Simulation summary

YGeS (I4/mmm) by PET-OMat-S (machine-learned potential) -> atomic volume 21.1 A^3/atom
Al3Ir2PdZr3 (P-62m) by PET-OMat-S (machine-learned potential) -> atomic volume 17.7 A^3/atom
Co2Ni3Pt2 (C2/m) by v2-sregTM -> computed energy band gap 0.00 eV
ordered Mg0.25Zn0.75S (P-43m), point defect Cl(S), 1 out of 16 by hybrid DFT (HSE06) -> computed largest Eg near the Fermi energy 3.375 eV, computed ε(lowest unoccupied) − ε(highest occupied) 0.000 eV; vs measured: Mg0.25Zn0.75S (alloy, P63mc): band gap 3.95 eV (film, 300 K, optical transmission)
MoNi2 (I4/mmm), (001)-oriented surface, 21.5-Å-thick slab by DFT (r2SCAN) -> computed energy band gap 0.00 eV
In4Sn5 (C2/m), (010) surface, 9.6 Å film by HSEsol (remark: doubtful) -> electronic density of states near the Fermi level (within about 0.2 eV) 0.350 states/eV per atom
beta-Al2TiO5 (Cmcm), Se substituting for O (next to 2 Al and 1 Ti), 1 in 30 by TASK -> computed largest Eg near the Fermi energy 2.842 eV, computed ε(lowest unoccupied) − ε(highest occupied) 2.842 eV
ordered InP0.75Sb0.25 (P1), neutral point defect V(In) (site 2 of 4), supercell size: 32 atoms by hybrid DFT (HSE06) -> computed largest Eg near the Fermi energy 0.624 eV, computed ε(lowest unoccupied) − ε(highest occupied) 0.000 eV
In3Pd12W (P4/mmm), neutral point defect V(Pd) (site 2 of 5), supercell size: 32 atoms by DFT (r2SCAN) -> mean radial displacement of the defect's first coordination shell (positive outward) -0.026 Å, largest displacement of a host atom 0.044 Å
Al2BaMgSi (Imm2), (100)-oriented surface, 9.0-Å-thick slab by hybrid DFT (HSE06) (remark: doubtful: it includes the strain energy of another functional's geometry) -> surface energy 0.71 J m⁻²
AlCo2NiPt2 (P4mm), (110)-oriented surface, 3.8-Å-thick slab by DFT (r2SCAN) -> largest on-site spin moment 2.267 μ_B
AlGa4In3N8 (R3m), point defect Pb(In) (site 2 of 3), 1 out of 9 by hybrid DFT (HSE06) -> computed ε(lowest unoccupied) − ε(highest occupied) 0.000 eV
BiClF2 (Cmcm), (001)-oriented surface, 14.3-Å-thick slab by hybrid DFT (HSE06) -> computed energy band gap 4.54 eV
half-Heusler AuBiCa, (110)-oriented surface, 14.5-Å-thick slab by DFT (r2SCAN) -> mean distance to the closest neighbouring atom 2.927 Å, film thickness measured between the outermost atomic centers 12.58 Å, shortest interatomic distance 2.805 Å
rocksalt lead selenide, point defect Si(Pb), doped with 6.25% silicon by hybrid DFT (HSE06) -> computed largest Eg near the Fermi energy 0.500 eV, computed ε(lowest unoccupied) − ε(highest occupied) 0.500 eV; vs measured: undoped PbSe (halite, Fm-3m): band gap 0.26 eV (298 K)
N5Ta3W2 (P-6m2), neutral point defect V(Ta) (site 1 of 2), supercell size: 40 atoms, reference: pure elements by DFT-PBEsol -> E_form 1.58 eV